Simulation summary

Crystal & Symmetry & Case & Functional & Remark & Calculated band gap Eg [eV] & experiment \\
\hline
KAg3ZnC6N6 & P312 & cell parameters taken from KAg3CdC6N6 & evGW0@r2SCAN & - & 5.49 & - \\
YCu2GeP & I4mm & cell parameters taken from YRu2GeP & HISS & - & 0.00 & - \\
PtMoO4 & P2/c & cell parameters taken from NiMoO4 & optB88-vdW & - & 0.00 & - \\
C5H3I2N & Fmm2 & - & r2SCAN+D3(BJ) & - & 3.20 & - \\
Cs2InF5 & P4/mmm & - & HSE06 & - & 7.03 & - \\
Ag2TaNbO6 & R3 & - & GW (G₀W₀@r2SCAN) & - & 3.41 & - \\
YTaBi2O8 & Immm & - & PBEsol & - & 0.00 & - \\
Sb5Te2 & I4/mmm & - & LDA & - & 0.00 & - \\
Ba2TbSbO6 & Fm-3m & - & HSE06 & - & 4.43 & - \\
GeO2 & Pbca & - & LDA & - & 1.82 & GeO2 (rutile, P42/mnm): band gap = 4.68 eV (10 K, optical absorption) \\
AgSnCl3 & P1 & - & GW (G₀W₀@r2SCAN) & - & 4.44 & - \\
In2O3 & C2/m & at 10 GPa & HSE06 & - & 2.40 & In2O3 (Ia-3): optical gap = 3.75 eV (direct, undoped) \\
In2Al6N4Sb3As & Cm & cell parameters taken from Ga2Al6N4Sb3As & HSE06 & - & 0.00 & - \\
Cd3Hg2Se4Te & Imm2 & - & HSE06 & - & 0.62 & - \\
Sr2PtCoSi2 & P-4m2 & +1.6% biaxial strain parallel to (001), zero out-of-plane strain & r2SCAN & - & 0.00 & - \\
Rb2KAg3Sb2 & R-3m & - & evGW@r2SCAN & - & 2.08 & - \\
Ca3Cu2Hg2P4 & P-3m1 & - & r2SCAN0 & doubtful & 1.55 & - \\
MnNi2Al4 & R-3m & - & HISS & - & 0.00 & - \\
orthorhombic URe2 & - & +3% biaxial strain parallel to (001) & TASK & - & 0.00 & - \\
ScIrPdB2 & I-4m2 & - & PBEsol & - & 0.00 & - \\
In4PAsSb2 & Aem2 & pressure: 2 GPa & GAM & - & 0.00 & - \\
CdHgZnTe3 & I4mm & pressure: 1 GPa & HSE06 & - & 0.00 & - \\
Rh2Pt4In7Sn & Pm & +1.6% uniaxial strain along [100], other dimensions held & r2SCAN & - & 0.00 & - \\
Ru2CuNiAl4 & P4mm & - & HISS+SOC & - & 0.00 & - \\
Co3Al4 & I4/mmm & +0.75% biaxial strain parallel to (001) & PBEsol & - & 0.00 & - \\
Ga2GeN & P63/mmc & pressure: 12 GPa & LDA & - & 0.00 & - \\
MgZrN2 & P3m1 & - & HSE06 & - & 3.33 & - \\
BiP & R-3m & pressure: 0.5 GPa & r2SCAN & - & 0.00 & - \\
WMo2SnSe8 & P3m1 & - & rVV10 & - & 0.00 & - \\
hexagonal Na2CO3 & - & -1% biaxial strain parallel to (0001) & M06-SX & - & 5.27 & - \\
UGeS & P4/nmm & - & HSE06 & - & 0.00 & - \\
C7BrF4N & Pna21 & - & revM11 & - & 9.48 & - \\